Crystal & Symmetry & System & Method & Remark & Result & lab value \\
\hline
Ga$_2$Se$_2$Te & I4$_1$md & -3% biaxial strain in the (110) plane & PET-MAD-S 1.6 (machine-learned potential) & - & volume 27.9 Å³ per atom & unstrained Ga2Se2Te (I41md): volume 28.26 Å³/atom (diffraction) \\
K$_3$AuC$_4$N$_4$ & R3c & - & vdW-DF3-opt2 & - & formation energy -0.21 eV per atom & - \\
YCd2AsO6 & R3 & - & GAM & - & mean electronic relative permittivity 4.452; long-wavelength refractive index (mean over directions) 2.110; birefringence (extraordinary less ordinary index) -0.055 & - \\
LaPd$_2$In & R-3m & - & PBEsol+DMFT & - & calculated band gap 0.00 eV & - \\
Sr$_2$CaO$_3$ & P-3m1 & - & HLE17 & - & hole mass (harmonic mean over directions) 1.059 m_e & - \\
AgLiCdO$_2$ & P3m1 & - & WC & - & density of states within about 0.2 eV of the Fermi level 0.426 states/eV per atom & - \\
ZrNbSe4 & I-4m2 & -1.5% uniaxial strain along [001], other dimensions held & GGA-PBEsol & - & mean distance to the nearest neighbour 2.592 Å; shortest distance from Nb to its first shell of neighbours 2.593 Å; longest distance from Nb to its first shell of neighbours 2.607 Å & - \\
K$_2$Li$_2$SnTe$_4$ & Fmm2 & +1.2% biaxial strain in the (001) plane & r²SCAN & - & lowest optical phonon at the zone centre (negative if imaginary) 50.04 cm⁻¹; mean electronic relative permittivity 5.633; long-wavelength refractive index (mean over directions) 2.373 & - \\
ScIrGa$_2$ & Cmcm & - & HSE06 & without LO-TO splitting & highest zone-center phonon 229 cm⁻¹ & - \\
CdZnSi$_2$Sb$_4$ & I-4 & - & DD-RSH-CAM & - & calculated band gap 0.83 eV & - \\
α-quartz SiO$_2$ & - & at 4 GPa & HSE06+BSE & - & binding energy of the lowest direct exciton 1.057 eV; refractive index at 589 nm with excitons 1.633 & SiO2 (quartz, P3121) at ambient pressure: refractive index 1.544 (at 589 nm, birefringent); SiO2 (α-quartz, P3121) at ambient pressure: exciton binding energy 0.6 eV (single crystal, approximate, absorption edge minus first exciton peak) \\
CaRuN & P4$_2$/mmc & - & PET-OMAD-S (machine-learned potential) & - & lowest optical phonon at the zone centre (negative if imaginary) 33.96 cm⁻¹ & - \\
CaHgCl$_2$ & R-3m & - & PET-MAD-S 1.6 (machine-learned potential) & - & volume 34.3 Å³ per atom & - \\
Ga$_6$AsSb$_5$ & Pmm2 & - & PET-MAD-S 1.6 (machine-learned potential) & - & bulk modulus 51 GPa & - \\
ScSeF & C2/m & - & LDA & - & lowest optical phonon at the zone centre (negative if imaginary) 89.69 cm⁻¹ & - \\
Cd2Pb2SnS5 & R3m & - & GGA-PBEsol & - & formation energy -0.53 eV per atom & - \\
NaFeO$_6$Br & P312 & on the lattice of NaFeO6I & SCAN & - & magnetic moment 0.22 μB per atom & - \\
VAu & Pmma & on the lattice of VPt & HSE06 & without LO-TO splitting & highest zone-center phonon 294 cm⁻¹ & - \\
ZnIn$_2$S$_2$Te$_2$ & P1 & - & GGA-PBEsol & - & electron effective mass 0.12 electron masses & - \\
L12 VPd$_3$ & - & +1.5% uniaxial strain along [111] & HISS & not the ground state; doubtful & lowest optical phonon at the zone centre (negative if imaginary) 123.7 cm⁻¹ & - \\
CuS & F-43m & - & WC & - & density of states within about 0.2 eV of the Fermi level 0.792 states/eV per atom; mean Fermi velocity 5.097 10⁵ m/s & - \\
O & P42/mnm & - & r2SCAN+D3(BJ) & doubtful: two programs disagree under rVV10 & volume 18.0 Å³ per atom & - \\
Sc$_3$Ir$_2$Ga & P4/mmm & - & r²SCAN & - & Drude plasma energy (mean over directions) 3.409 eV; Drude plasma energy (along c) 3.724 eV; resistivity times mean free path, ρλ (mean over directions) 21.40 10⁻¹⁶ Ω m²; resistivity times mean free path, ρλ (along c) 22.05 10⁻¹⁶ Ω m² & - \\
CaMg$_5$Sb$_4$ & P-3m1 & - & LDA & - & formation energy -0.59 eV per atom & - \\